{"compound": "Na3Ni3AsO8", "space_group": "P-1", "method": "r²SCAN+U", "energy above the ground-state hull [meV/atom]": 54, "mass density [g cm⁻³]": 4.64}
{"compound": "CsPdGaF₆", "space_group": "No. 149", "method": "r²SCAN shifted to the HSE06 gap", "photon energy at which the direct absorption coefficient reaches 1 μm⁻¹ [eV]": 4.27, "computed E_onset − Eg [eV]": 0.05, "photon energy at which the direct absorption coefficient reaches 10 μm⁻¹ [eV]": 6.52, "direct optical absorption coefficient α at λ = 589 nm [per μm]": 0.00, "maximum theoretical PV efficiency for a 0.5-micrometer-thick absorber (direct absorption only) [%]": 0.0}
{"compound": "NaScSi₂O₆", "space_group": "No. 15", "method": "r²SCAN shifted to the HSE06 gap", "n∞": 1.67, "electronic contribution to the dielectric constant": 2.78, "refractive index at 589 nm": 1.68, "static electronic birefringence": 0.024, "Δn(589 nm)": 0.026, "Abbe number Vd": 64, "expt.": "refractive index = 1.683 (at 589 nm, least principal value, optical measurement)"}
{"compound": "Ca2PdP2", "space_group": "C2/m", "method": "r²SCAN", "mean Bader basin volume V_Bader of Ca [Å³]": 13.7, "mean Bader basin volume V_Bader of Pd [Å³]": 23.2, "mean Bader basin volume V_Bader of P [Å³]": 25.9}
{"compound": "CaEu₂OsO₆", "space_group": "No. 14", "method": "r²SCAN", "volume [Å3/atom]": 13.3}
{"compound": "Ca₂FePtO₆", "space_group": "No. 12", "method": "r²SCAN+U", "magnetic moment per atom [μB per atom]": 0.00}
{"compound": "TlSrFeCl5", "space_group": "C2/c", "method": "r²SCAN+U+rVV10", "NN Fe–Cl separation [Å]": 2.33, "NN Sr–Cl separation [Å]": 2.77, "NN Tl–Cl separation [Å]": 3.00}
{"compound": "Ca2Pd3Ga4Ge", "space_group": "P-4m2", "method": "r²SCAN", "CIE 1976 lightness": 83, "a* value": -1, "b* value": 7, "metric chroma C*ab": 7}
{"compound": "ordered CaHf₀.₅Ti₀.₅O₃", "space_group": "No. 14", "method": "r²SCAN", "Hf quadrupolar coupling magnitude [MHz]": 312, "highest Hf NQR frequency [MHz]": 60.5, "principal component of the electric field gradient at the titanium site [×10²¹ V/m²]": 0.65, "asymmetry parameter of the electric field gradient at Ti": 0.99, "Ti quadrupolar coupling magnitude [MHz]": 3.91, "highest Ti NQR frequency [MHz]": 0.748}
{"compound": "KLiSe", "space_group": "No. 129", "method": "HSE", "computed E_gap [eV]": 3.54}
{"compound": "kutnohorite CaMn(CO₃)₂", "method": "r²SCAN+U shifted to the HSE06 gap", "n∞": 1.69, "electronic contribution to the dielectric constant": 2.84, "refractive index at 589 nm": 1.70, "static electronic birefringence": 0.184, "Δn(589 nm)": 0.194, "Abbe number Vd": 54, "expt.": "refractive index = 1.727 (kutnohorite, at 589 nm, in the basal plane), size of the birefringence = 0.19 (kutnahorite, at 589 nm)"}
{"compound": "Ag2In3Sn4", "space_group": "C2/m", "method": "r²SCAN", "volume [Å3/atom]": 25.2}